ordered InP0.6As0.4 (Cm), ε = +2.4% along [010], all other strain components zero by DFT (PBEsol) → elastic strain energy 5.051 meV per atom, σ (uniaxial, tension positive) 2.478 GPa
YSi2TaO8 (I-4m2) by SevenNet-l3i5 (machine-learned potential) → Hill-averaged shear modulus G_H 89.62 GPa, VRH Young's modulus 234.9 GPa, C11 378.9 GPa, C12 69.06 GPa, C13 133.2 GPa, C33 453.9 GPa
WMoS4, sheet by TPSS → conduction band minimum below the vacuum level 4.01 eV
ordered VW0.5Mo0.5Si4 (Cmm2) by r2SCAN meta-GGA → E_f -0.39 eV/atom
Li2PdAl (F-43m) by r²SCAN+rVV10 (remark: without LO-TO splitting) → highest Γ-point phonon frequency 444 cm-1
ordered LiTa0.5Nb0.5O3 (C2), (001) in-plane biaxial strain of -1.5% by HSE06@PBE → calculated min. direct gap 5.643 eV
AuAg (Imma) by PET-OMat-S (machine-learned potential) → configurational energy (R-3m ordering taken as zero) -11.52 meV per atom
Sb (Pm-3m) by SCAN → V/N 29.1 A^3/atom; vs experimental value: volume 31.55 Å³/atom (diffraction)